[PBE] ZnCdPt4Cs2 (Pmma), (100) facet: E_vac − E_F = 1.33 eV
[r2SCAN] ZrO2: monoclinic ZrO2 with 2 H added, structure af5433: E − E_initial = -2.26 eV
[r2SCAN] Hf2Mg2NaC (P-3m1): formation energy = -0.34 eV per atom
[our DFT code (PBEsol)] Si(001) surface with 1 added N and 3 added H (configuration 791485): E − E_initial = -2.10 eV
[r2SCAN+D4] GeS3Cl (R32): calculated smallest direct gap = 2.69 eV
[r2SCAN+rVV10] niobium oxytrichloride (Cc), (20-1) facet: surface formation energy = 0.18 J/m2
[PBEsol] antiperovskite ZnNi3C: magnetic moment per atom = 0.00 μB per atom
[an estimate of Ce³⁺'s light (PBEsol ΔSCF and a learned potential's force constants)] yttrium fluorosulfide (P2_13): estimated Stokes shift of the Ce³⁺ emission = 0.21 eV, estimated FWHM of each of the two Ce³⁺ emission bands at 300 K = 180 meV
[r2SCAN] KPt2Si (P-3m1): average volume per atom = 24.1 Å^3/atom
[r2SCAN] YScS3 (Pnma): calculated VBM–CBM gap = 2.14 eV
[r2SCAN] cubic copper(I) selenide (Fm-3m): magnetic moment per atom = 0.00 μB per atom
[PBE] Pt2Be (I4/mmm), (105) surface: E_vac − E_F = 5.21 eV
[r2SCAN+D4] h-boron nitride (P6_3/mmc): average volume per atom = 8.9 Å^3/atom [experiment: volume 9.04 Å³/atom (diffraction)]
[r2SCAN] Sn4Zr3Ga4O20 (C2/m): formation energy = -2.44 eV per atom
[PBEsol] Si(111) with mixed H/I/OH termination (1/3 ML each) under −2.5% strain (remark: counted from the hydrogen-terminated face): change in surface stress (Δf) = 0.00805 N/m
[r2SCAN] CaBa5O6 (P-3m1): formation energy = -2.78 eV per atom
[r2SCAN+rVV10] ZnPt2Ba2I2 (I4/mmm): average volume per atom = 30.9 Å^3/atom
[r2SCAN] Os6Mg15As2H36 (Imm2): volumetric mass density = 4.99 g cm⁻³, energy above the lowest-energy combination of other phases = 9 meV/atom, crystal binding energy relative to isolated atoms = 3.21 eV per atom
[PBE] In3Lu2Ba (I4/mmm), (001) facet: surface formation energy = 0.16 J/m2
[r2SCAN+rVV10] KHS (I4/m): volumetric mass density = 2.01 g cm⁻³, energy above the lowest-energy combination of other phases = 10 meV/atom, crystal binding energy relative to isolated atoms = 3.02 eV per atom [experiment: KHS (B22, R-3m): density 1.71 g/cm³]
[LDA] InBeF3 (Pnma), compare: mixture: volume in the local-density approximation = 13.72 Å^3/atom, energy of formation ΔE_f (DFT-LDA) = -2.772 eV per atom
[our DFT code (PBEsol)] Al2O3: the α-Al2O3(0001) surface with 1 O and 3 H added, structure 31d28d: E − E_initial = -0.84 eV
[HSE06] ThSiSe (Imm2): magnetic moment per atom = 0.00 μB per atom
[LDA] Pd4SrRb (F-43m), (111) facet, different surface termination: surface formation energy = 1.02 J/m2
[r2SCAN] RuB2S3 (P6_322): volumetric mass density = 4.53 g cm⁻³, crystal binding energy relative to isolated atoms = 4.92 eV per atom, density of states at the Fermi level = 0.106 per eV per atom
[r2SCAN+rVV10] Zn3Te2Se (P3m1): average volume per atom = 26.2 Å^3/atom
[PBEsol] NaAcS2 (I41/amd): magnetic moment per atom = 0.00 μB per atom
[r2SCAN] Hg4SF6 (Fd-3m): calculated smallest direct gap = 1.08 eV
[PBE] Au3La2BaGe3 (P3m1): magnetic moment per atom = 0.00 μB per atom
[VASP (LDA)] Cd knocked out of GaP at +0.5% strain: E_d = 9.21 eV, threshold electron energy for displacement = 351 keV, Frenkel pair energy = 4.51 eV, return barrier = 0.304 eV
[r2SCAN] sodium bromate (P2_13): formation energy = -0.61 eV per atom [experiment: formation enthalpy -334.1 kJ/mol (298.15 K, National Bureau of Standards evaluation of thermochemical measurements)]
[r2SCAN] Rh2SmSi2 (I4/mmm): formation energy = -1.18 eV per atom